| crystal | symmetry | system | lab value | theory | V/N [A^3/atom] |
|---|---|---|---|---|---|
| Pt$_{2}$Te$_{3}$ | P2$_{1}$/m | - | Pt2Te3 (R-3m): volume 23.54 Å³/atom (diffraction) | r2SCAN+D4 | 24 |
| RbCrCl$_{3}$ | C2/c | - | - | r2SCAN+U+rVV10 | 26 |
| VIBr | I4$_{1}$md | - | - | r2SCAN+U | 30 |
| V$_{4}$MnRu$_{4}$Sn | R$\bar{3}$m | - | - | r²SCAN | 14 |
| TlPbBiF$_{6}$ | P3 | - | - | r²SCAN | 16 |
| Rb$_{2}$MgNi$_{2}$Se$_{4}$ | Fmmm | - | - | r2SCAN+rVV10 | 26 |
| Mg$_{2}$MnCu$_{3}$ | R3m | - | - | r²SCAN | 15 |
| BaBiAlS$_{4}$ | P2$_{1}$/c | - | - | r2SCAN+rVV10 | 26 |
| La$_{3}$Y$_{5}$Mg$_{5}$Zn$_{2}$ | I4mm | - | - | r²SCAN | 28 |
| As$_{2}$Se$_{3}$ | C2 | - | As2Se3 (P21/c): volume 25.62 Å³/atom (diffraction) | rev-vdW-DF2 | 26 |
| YbNi$_{2}$H$_{7}$ | C2/m | - | - | r²SCAN | 8 |
| ZrIr$_{2}$Be$_{2}$ | I4/mmm | - | - | r²SCAN | 14 |
| CdGeSeBr2 | Cmcm | - | - | r2SCAN+rVV10 | 27 |
| VRhAs | P4/nmm | - | - | r²SCAN | 15 |
| ScVMoCrC$_{4}$ | P3m1 | treated as non-magnetic | - | r²SCAN | 10 |
| La2Ni2O5 | Imm2 | - | - | r2SCAN+U | 14 |